We ran SevenNet-l3i5+D3(BJ) (machine-learned potential) on β-Sn₃N₄ (uniaxial [0001] strain of +1.5%) and found that its volume is 17.1 Å3/atom.
When C1 Si7 [Pm] (uniaxial [100] strain of -3%) is calculated with GFN1-xTB (tight binding), the volume is 18.6 Å3/atom.
We ran GGA-PBEsol on Ti2CO [R-3m] (-2% biaxial strain in the (11-20) plane) and found that its volume is 9.5 Å3/atom.
When Cl2 I1 K3 [P-6m2] (at 6 gigapascals) is calculated with SevenNet-l3i5+D3(BJ) (machine-learned potential), the volume is 27.9 Å3/atom.
Measurements on unstrained ZrN (Fm-3m) find a volume of 11.99 Å³/atom (diffraction). When rock-salt ZrN [Fm-3m] (-2.4% uniaxial strain along [110]) is calculated with rev-vdW-DF2, the volume is 12.0 Å3/atom.
We ran GGA-PBEsol on Fe1 La1 O4 Zn1 [R3m] and found that its volume is 13.4 Å3/atom.
We ran PET-MAD-S 1.6 (machine-learned potential) on C1 Mo1 N2 Zr2 [P3m1] and found that its volume is 11.7 Å3/atom.
When HfZrO4 [Cmmm] (+1.6% uniaxial strain along [001]) is calculated with PET-OMat-S (machine-learned potential), the volume is 13.0 Å3/atom.
We ran LDA on Hf2Zr2S3Se5 [P3m1] (+1% biaxial strain in the (0001) plane) and found that its volume is 23.1 Å3/atom.
When CoAuSi4 [R-3m] (-0.8% biaxial strain in the (10-10) plane) is calculated with PET-OMAD-S (machine-learned potential), the volume is 14.7 Å3/atom.
We ran GGA-PBEsol on cubic Rb₂SiF₆ (uniaxial [001] strain of +0.5%) and found that its volume is 16.5 Å3/atom.
We ran GGA-PBE on PtPd2Ni3Si3 [Amm2] (-1.6% biaxial strain in the (010) plane) and found that its volume is 12.7 Å3/atom.
When Mn2 O1 S1 [R-3m] (spin polarization neglected) is calculated with GGA-PBEsol, the volume is 9.5 Å3/atom.
We ran GGA-PBEsol on O8 Si3 Sn1 [C2/m] and found that its volume is 8.8 Å3/atom.
We ran MEAM (force field) on MnFe2Ni [Pmmm] and found that its volume is 11.8 Å3/atom.
We ran PBEsol+D3(BJ) on Cd1 Li2 S4 Si1 [I-4] and found that its volume is 19.8 Å3/atom.